Calculated properties

formula, symmetry, case, theory, remark, result, experiment
Sc6TeSSe, Cm, -, GGA-PBEsol, -, lattice constant a 11.29 Å; lattice constant b 3.676 Å; lattice constant c 8.899 Å; density 4.577 g/cm³; mean distance to the nearest neighbour 2.664 Å; β of the conventional cell 92.63 °, -
rhenium cobalt germanide (ReCo2Ge), Fm-3m, -, r²SCAN, -, density of states within about 0.2 eV of the Fermi level 0.346 states/eV per atom; mean Fermi velocity 5.151 10⁵ m/s; spin polarisation near the Fermi level 73.69 %; largest spin moment on one atom 1.782 μB, -
C8H6S2, P21/c, -, HSE06+D3, -, mean electron mass 2.62 m_e, -
Ti2NbCo3, Amm2, at 2.5 GPa, GGA-PBEsol, -, longest distance from Ti to its first shell of neighbours 2.865 Å; change in volume -1.418 %, -
lanthanum copper oxide (La4CuO7), C2/m, -, GGA-PBEsol, -, volume 14.8 Å³/atom, -
WNi3, P4/mmm, -, LDA, doubtful: it includes the strain energy of another functional's geometry, energy of formation 0.03 eV/atom, -
potassium titanium oxide (K2Ti4O9), C2/m, -, DD-RSH-CAM, -, computed smallest direct gap 6.719 eV, band gap 3.54 eV (optical absorption edge)
WC-type RuB, -, uniaxial strain ε = -0.8% along [11-20], PET-OMAD-S (machine-learned potential), -, volume 9.9 Å³/atom, -
tin platinum oxide (SnPtO4), Cmmm, +1.5% (100) biaxial strain, r²SCAN, -, longest distance from Pt to its first shell of neighbours 2.042 Å; strain normal to the (100) plane -0.496 %, -
C7H5IO2, P21, -, r2SCAN+D3(BJ), doubtful, lattice constant a 4.078 Å; shortest distance from H to its first shell of neighbours 1.000 Å, -
C6H17BiN2O5, P-1, -, rVV10, -, volume 8.8 Å³/atom, -
hexagonal-diamond Ge, P63/mmc, +4.5% (11-20) biaxial strain, GFN1-xTB (tight binding), -, volume 25.9 Å³/atom, unstrained Ge (Fd-3m): volume 22.63 Å³/atom (diffraction)
NbMo2CrN4, P3m1, -, r²SCAN, -, reflectance at 589 nm 56.84 %; refractive index at 589 nm 2.613; extinction coefficient at 589 nm 3.341; refractive index at 193 nm 2.111; extinction coefficient at 193 nm 1.636, -
KAlO2, Pbca, "+1.6% biaxial strain in the (001) plane, other dimensions held", r²SCAN, -, mean distance to the nearest neighbour 2.018 Å; shortest distance from O to its first shell of neighbours 1.762 Å; longest distance from O to its first shell of neighbours 1.771 Å, -
C1 Ge4 Si1, P3m1, under an applied pressure of 15 GPa, r²SCAN, -, density of states within about 0.2 eV of the Fermi level 0.152 states/eV per atom, -
As4 B1 Ga4 P1, Imm2, +1% (100) biaxial strain, GFN1-xTB (tight binding), -, volume 21.6 Å³/atom, -